| compound | symmetry | case | functional | remark | calculated band gap [eV] | measured |
|---|---|---|---|---|---|---|
| double perovskite Sr2NiTeO6 | C2/m | - | r²SCAN | - | 1.71 | band gap = 3.71 eV (powder, 298 K, diffuse reflectance) |
| Pb2ZrSnO6 | Pmm2 | +0.75% uniaxial strain along [100] | mBJ | - | 3.69 | - |
| ScNbTe3 | R-3 | - | SCAN | - | 0.00 | - |
| CsCl-type CsI | - | at 4.5 GPa | HSE06@PBE | - | 4.72 | CsI (Pm-3m) at ambient pressure: band gap = 6.4 eV (host lattice of activated phosphor) |
| ZnSiN2 | P3m1 | +3.6% biaxial strain in the (0001) plane, other dimensions held | GW (G₀W₀@PBE) | - | 1.13 | - |
| ordered VS0.5Se1.5 | P3m1 | +1% biaxial strain in the (0001) plane | PBE | - | 0.00 | - |
| PbCdS2 | R3m | - | GLLB-SC | - | 2.34 | - |
| ordered W0.75Mo0.25S2 | P-6m2 | +2.4% uniaxial strain along [0001] | B3LYP | - | 1.96 | W0.75Mo0.25S2 (alloy, P63/mmc): optical gap = 1.9 eV (1 layer, reflectance contrast at room temperature) |
| rhombohedral LaGaO3 | R-3c | +1.5% uniaxial strain along [0001], other dimensions held | PBE | - | 3.22 | unstrained LaGaO3 (Pnma): band gap = 4.4 eV |
| MgZnO2 | P4/mmm | +3% biaxial strain in the (001) plane | HSE06@PBE | - | 2.92 | Mg0.5Zn0.5O (alloy): band gap = 4.5 eV (film, metastable solid solution) |
| MnCoPdNi | Pmmm | - | LDA | - | 0.00 | - |
| InF3 | Pm-3m | -2.4% biaxial strain in the (001) plane | GW (G₀W₀@PBE) | - | 7.91 | unstrained InF3 (R-3c): band gap = 8.2 eV |
| GeSi3O8 | Pmmm | - | GW (G₀W₀@PBEsol) | - | 6.67 | - |
| Mg6GaSn | P4/mmm | - | PBE | - | 0.00 | - |
| SnSi5C6 | P3m1 | -0.8% biaxial strain in the (0001) plane | PBE+D3 | - | 0.73 | - |
| InGa2N3 | I-4m2 | +2% biaxial strain in the (001) plane, other dimensions held | HSE06@PBE | - | 1.58 | - |
| SnS2 | I-42d | - | GW (G₀W₀@PBE) | - | 2.92 | SnS2 (berndtite, P-3m1): band gap = 2.1 eV |
| ilmenite ZnSnO3 | - | - | HSE06 | - | 3.27 | band gap = 3.7 eV (powder, optical absorption) |
| ordered In0.5Ga0.25Al0.25N | I-42m | - | HSE06@PBE | - | 1.67 | - |
| ZrGeO4 | I-4m2 | +3% biaxial strain in the (110) plane | PBEsol+D3(BJ)-ATM | - | 2.88 | - |
| ordered Ga0.4Al0.6Sb | Imm2 | - | r²SCAN | - | 1.12 | - |
| KLiHI | P4mm | +1.5% biaxial strain in the (100) plane | HSE06@PBE | - | 4.62 | - |
| cubic PbTiO3 | - | started as Pmmm | HSEsol | - | 2.68 | - |
| monoclinic NaOH | - | +1.5% uniaxial strain along [010] | HSE06 | - | 4.80 | - |
| KNO2 | Cm | - | GW (G₀W₀@PBE) | - | 6.83 | - |
| Pb3SnTi2O9 | Cm | +1% uniaxial strain along [010], other dimensions held | LDA+U | - | 2.53 | - |
| LuF3 | P-3m1 | -2.4% uniaxial strain along [0001] | GW (G₀W₀@PBE) | doubtful | 7.16 | - |
| La2Ni2In | P4/mbm | +3% shear strain between [110] and [001] | r²SCAN | - | 0.00 | unstrained La2Ni2In (P4/mbm): band gap = 0 eV (a metal, no gap) |
| β-Si3N4 | P63/m | started as P63 | HSE06 | - | 5.70 | Si3N4 (amorphous): band gap = 5.0 eV (298 K) |
| BaSr2Hf3O9 | P4/mmm | - | mBJ | - | 5.15 | - |
| TlAl2CAs | P4mm | on the lattice of TlAl2CP | rSCAN | - | 0.00 | - |
| Li5In4 | P-3m1 | +2.4% uniaxial strain along [11-20] | PBEsol | - | 0.00 | - |